Simulation summary

Formula; Space group; Case; Method; V/N [Å³ per atom]; measured
C15 Al2Sc; -; -; GGA-PBEsol; 17.8; -
In4SbBi3; I4mm; -; PET-OMAD-S (machine-learned potential); 28.7; -
AgCu3O2; R-3m; P = 16 GPa; MACE-MPA-0+D3(BJ) (machine-learned potential); 12.2; -
η2-AlCu; -; starting from the P-1 structure; GGA-PBEsol; 13.6; volume 14.03 Å³/atom (diffraction)